First-principles data

NaInTe2 [#140] by MACE-MPA-0 (machine-learned potential) → volume 32.4 Å^3/atom [measured: volume 31.53 Å³/atom (diffraction)]
ScInN2 [P4/mmm] by GW (G₀W₀@PBE) → calculated minimum vertical band gap 1.530 eV
AlIn5N6 [P31m] by RPBE (remark: doubtful: it includes the strain energy of another functional's geometry) → E_form 0.02 eV per atom
SnZnO2 [#39] by GLLB-SC → effective mass of electrons 0.56 mₑ
hafnium ditelluride (HfTe2) [#164], [0001] axis strained by +2.4%, remaining dimensions unchanged by PBE+D3(BJ) → calculated VBM–CBM gap 0.00 eV
IrCu2Al6 [#10], under an applied pressure of 16 GPa by r²SCAN → length of lattice vector a 4.893 Å, unit cell dimension b 4.042 Å, unit cell dimension c 6.687 Å, density 6.057 g/cm³, mean nearest-neighbour distance 2.411 Å, min. Al–1NN distance 2.374 Å
ordered ZnIn0.5Ga1.5O4 [#166] by GGA-PBEsol → calculated VBM–CBM gap 2.00 eV
ZrSnS2Se2, free-standing 2D crystal, +1% in-plane biaxial strain by PET-MAD-S 1.6 (machine-learned potential) → E_strain 2.088 meV/atom, average in-plane stress (tensile positive) 0.802 N/m
Sc2GaN3 [#6] by GGA-PBE → calculated VBM–CBM gap 2.50 eV
Ti3NbN4 [#139], +1% biaxial (110) strain at constant perpendicular cell length by GGA-PBE → mean nearest-neighbour distance 2.148 Å, min. Ti–1NN distance 2.130 Å, maximum first-shell bond length around titanium 2.169 Å
ordered MgS0.25Se0.5Te0.25 [#6] by GGA-PBEsol → average of the 4 shortest interatomic distances from the Mg site 2.597 Å
zirconium disulfide (ZrS2), free-standing 2D crystal by GGA-PBE → E_form -1.55 eV per atom
Nb2CN [#59], +1% [001] uniaxial strain by r²SCAN → average DOS within approximately ±0.2 eV of the Fermi level 0.400 states/eV per atom
titanium orthosilicate (TiSiO4) [#65], +1% [001] uniaxial strain by MACE-MPA-0 (machine-learned potential) → E_strain 1.224 meV/atom, uniaxial stress (tension positive) 4.215 GPa
TiTaNbNi9 [#99] by MACE-MPA-0 (machine-learned potential) (remark: without LO-TO splitting) → top zone-centre optical mode 244 1/cm
In2BP2As [#44] by GGA-PBE → polycrystalline longitudinal elastic wave velocity v_l 5.190 km s⁻¹, transverse acoustic velocity v_T in polycrystalline form 2.988 km s⁻¹, Debye temperature (elastic) 355.2 K
h-TiAl2, -1.2% [100] uniaxial strain by GGA-PBE → lowest optical phonon frequency at Γ (imaginary shown as negative) 219.8 1/cm
MoZrSe4, free-standing 2D crystal by GGA-PBE → workfunction 5.65 eV
β-tin nitride [#176] by optB88-vdW (remark: doubtful: the gap is so narrow that the bands may be crossed or inverted) → calculated minimum vertical band gap 0.123 eV [measured: Sn3N4 (Fd-3m): band gap 1.6 eV (powder, soft X-ray absorption and emission spectroscopy)]
Pt4SiGe3 [Pm], -1% biaxial strain in the (100) plane by r²SCAN → calculated VBM–CBM gap 0.00 eV
STO (SrTiO3) [#99], lattice parameters set to BaTiO3 values by GW (G₀W₀@LDA) → calculated minimum vertical band gap 4.258 eV [measured: unstrained SrTiO3 (cubic perovskite): smallest direct gap 3.75 eV (Γ-Γ)]
zinc oxide (ZnO) [#216], -4.5% biaxial (110) strain at constant perpendicular cell length by LDA (VWN) → calculated VBM–CBM gap 0.75 eV [measured: unstrained ZnO (zinc blende, F-43m): band gap 3.27 eV]
Mn4NiZn5 [#65], (001) in-plane biaxial strain of +1% by GGA-PBEsol → magnetic moment per atom 1.09 μB per atom
Na2ZnHfO4 [#12] by r²SCAN → lowest optical phonon frequency at Γ (imaginary shown as negative) 108.2 1/cm
Cd3Zn3S5Se [#8], (001) in-plane biaxial strain of -0.5% by GGA-PBEsol → volume 22.2 Å^3/atom
Ca2TiNbO6 [#123] by SevenNet-0 (machine-learned potential) → volume 12.6 Å^3/atom
InAl2As2Sb [#156] by vdW-DF-cx → calculated VBM–CBM gap 0.29 eV
ScMnCo [#74] by GGA-PBEsol (remark: not the ground state) → average DOS within approximately ±0.2 eV of the Fermi level 0.934 states/eV per atom, spin polarization P close to the Fermi level 7.22 %, Voigt–Reuss–Hill shear modulus 68.01 GPa, Young's modulus E in the Hill approximation 179.8 GPa, largest atomic spin magnetic moment 0.868 μB
ordered CsSnCl1.5Br1.5 [#115], +3.6% [100] uniaxial strain by GGA-PBE → volume 39.6 Å^3/atom
potassium triselenide (K2Se3) [#36], (010) in-plane biaxial strain of -1% by GGA-PBE → volume 31.3 Å^3/atom [measured: unstrained K2Se3 (Cmc21): volume 30.89 Å³/atom (diffraction)]
HgPSe3 [#12], (001) in-plane biaxial strain of +1% by PET-MAD-S 1.6+D3(BJ) (machine-learned potential) → E_strain 1.271 meV/atom, half-trace of the in-plane stress tensor (compression negative) 0.801 GPa
MgLa2SiO6 [#123] by GGA-PBEsol → effective mass of electrons 0.55 mₑ